Benchmark for C2H3KN8O2 (P-1)

### Volume
| source | value | notes |
|---|---|---|
| lab | 11.16 Å³/atom | 293 K, diffraction |
| r²SCAN+rVV10 | 10.6 Å³/atom | calculated |